DFT results

Formula	Symmetry	Method	Remark	ω_max(Γ) [cm⁻¹]	lab value
TiTaAl6	P4/mmm	DFT (PBE)	without LO-TO splitting	352	-
Li2AuGe	F-43m	DFT (PBE)	without LO-TO splitting	378	-
In2TeSe	R3m	PBE+D3(BJ)	without LO-TO splitting	208	-
wurtzite aluminium antimonide	-	BLYP	without LO-TO splitting	298	AlSb (F-43m): highest zone-centre phonon = 319 cm⁻¹ (infrared reststrahlen reflectivity)